When α-GeTe [R3m] is calculated with r2SCAN, the atomic volume is 28 Å³ per atom. Measurements on GeTe (Fm-3m) find a volume of 27.16 Å³/atom (diffraction). We ran LDA on HfGe2 [Cmcm] and found that its atomic volume is 17 Å³ per atom. As measured, it has a volume of 18.03 Å³/atom (diffraction).